Simulation summary

DFT-r2SCAN gives trigonal YGaN2 (space group #156) (+2.4% biaxial (0001) strain at constant perpendicular cell length) (remark: doubtful) a mean electronic relative permittivity of 6.824.

DFT-r2SCAN predicts that tetragonal LiAgF2 (space group #122) has a mean electronic relative permittivity of 2.587 and a long-wavelength refractive index (mean over directions) of 1.608.

In the lab, SrSe (Fm-3m) shows an electronic permittivity of 4.24 and a refractive index of 2.22 (at 589 nm). DFT-PBEsol predicts that B1 SrSe has a mean electronic relative permittivity of 5.402, a long-wavelength refractive index (mean over directions) of 2.324 and a birefringence (extraordinary less ordinary index) of 0.000.

Measurements on unstrained K2NaAlF6 (Fm-3m) find a refractive index of 1.376 (at 589 nm). DFT-PBE predicts that elpasolite K2NaAlF6 ((111) in-plane biaxial strain of -2.25%) has a mean electronic relative permittivity of 2.014, a long-wavelength refractive index (mean over directions) of 1.419 and a birefringence (extraordinary less ordinary index) of 0.000.

DFT-PBE gives CdZnTe2 (space group P-4m2) (remark: doubtful) a mean electronic relative permittivity of 9.289 and a long-wavelength refractive index (mean over directions) of 3.048.

DFT-PBEsol gives orthorhombic IrSbSe (space group #29) (in the IrSbS lattice) (remark: doubtful) a mean electronic relative permittivity of 16.53.

PBE+D3(BJ) gives trigonal ordered MoSe1.5Te0.5 (space group #156) (under uniaxial strain of -0.75% in the [0001] direction) (remark: doubtful) a mean electronic relative permittivity of 15.86 and a long-wavelength refractive index (mean over directions) of 3.982.

In the lab, ZrS2 (CdI2 type, P-3m1) shows an electronic permittivity of 9.23 (in the basal plane, 298 K, infrared reflectance). DFT-r2SCAN predicts that tetragonal ZrS2 (space group #137) (remark: doubtful) has a mean electronic relative permittivity of 11.97.

DFT-PBEsol gives Ba2ZrSnO6 (space group Fm-3m) (+2.4% shear strain between [001] and [110]) a mean electronic relative permittivity of 4.684 and a long-wavelength refractive index (mean over directions) of 2.164.

DFT-PBE gives BaCd2P2 (space group P-3m1) (remark: doubtful) a mean electronic relative permittivity of 12.78 and a long-wavelength refractive index (mean over directions) of 3.575.

In experiments on GaN (F-43m), the electronic permittivity is 5.35 (zinc blende, single crystal, 300 K) and the refractive index is 2.25 (zincblende, at 1550 nm). r2SCAN+D4 gives zincblende GaN (space group #216) a mean electronic relative permittivity of 5.456, a long-wavelength refractive index (mean over directions) of 2.336 and a birefringence (extraordinary less ordinary index) of 0.000.

When MgS (Fm-3m) is measured, the electronic permittivity is 5.11 (rock-salt). DFT-PBEsol predicts that rocksalt MgS (space group #225) has a mean electronic relative permittivity of 5.537.